Calculated properties

At the optB88-vdW level, RhCu3Al8 in #5 ((001) in-plane biaxial strain of -1.2%) shows a density of electronic states g(E) within roughly 0.4 eV on either side of the Fermi level of 0.352 states/eV per atom.

At the PBEsol level, FeCoB2 in #31 ((010) in-plane biaxial strain of +1.5%) shows a cell length a of 3.030 Å, a b of 5.125 Å, a lattice parameter c of 3.983 Å, a D_calc of 7.323 g/cc, an average distance from each atom to its closest neighbor of 1.962 Å and a minimum first-shell distance around Co of 2.076 Å.

According to HSE06@PBE, LaYO3 in #156 (pressure: 10 GPa) has a theoretical lowest direct band-gap energy E_dir of 6.193 eV.

At the r²SCAN level, HfTiSiGe in #51 shows a volume of 16.8 Å³ per atom.

According to PBEsol, a freestanding sheet of ReSSe (remark: doubtful) has an E_vac − E_F of 4.32 eV.

According to GLLB-SC, ordered Mg0.5Zn0.5O in #156 ((10-10) in-plane biaxial strain of +2%) (remark: doubtful) has a reciprocal of the direction-averaged inverse hole effective mass of 1.026 m₀.

At the vdW-DF-C09 level, ordered ZnSe0.5Te0.5 in #156 shows a ΔH_f of -0.40 eV/atom.

According to AM05, ordered W0.5Mo0.5N in #58 (remark: doubtful: it includes the strain energy of another functional's geometry) has an energy relative to the Cm ordering of 4.960 meV per atom.

At the PET-OMAD-S+D3(BJ) (machine-learned potential) level, Mg2SiO4 in Fd-3m (+1% uniaxial strain along [001]) shows an E_strained − E_unstrained of 0.776 meV per atom and a stress along the uniaxial loading direction (positive for tension) of 2.639 GPa.

According to PBEsol, Ta3VSe10 in Cm has a density of electronic states g(E) within roughly 0.4 eV on either side of the Fermi level of 0.517 states/eV per atom.

According to PBE, VRuS4 in #14 (pressure: 5 GPa) has a density of electronic states g(E) within roughly 0.4 eV on either side of the Fermi level of 0.266 states/eV per atom, a spin polarization around the Fermi energy of 8.55 % and a largest atomic spin magnetic moment of 2.256 μB.

According to PET-MAD-S 1.6 (machine-learned potential), AuCuSn2 in #44 ((100) in-plane biaxial strain of -1.5%) has an E_strained − E_unstrained of 3.701 meV per atom and an average in-plane stress (tensile positive) of -1.895 GPa.

At the PBE0 level, TaNb3As2Bi2 in #8 ((010) in-plane biaxial strain of -4.5%) shows a theoretical band gap of 0.00 eV.

At the PW91 level, rock-salt BaSe in Fm-3m (at 1 GPa) shows a theoretical band gap of 2.32 eV. As measured, BaSe (Fm-3m) at ambient pressure has a band gap of 3.6 eV.

According to PBE, a freestanding sheet of ordered Sn0.5Ge0.5Se2 (strained +1.2% along both in-plane axes) has a reciprocal of the direction-averaged inverse hole effective mass of 0.392 m₀, an E_strained − E_unstrained of 2.789 meV per atom and a mean in-plane stress (σ_xx + σ_yy)/2 (negative in compression) of 0.921 N/m.

At the PBE level, PbZrO3 in #38 ((100) in-plane biaxial strain of -3%) shows a volume of 14.4 Å³ per atom. Measurements on unstrained PbZrO3 (Amm2) find a volume of 14.36 Å³/atom (diffraction).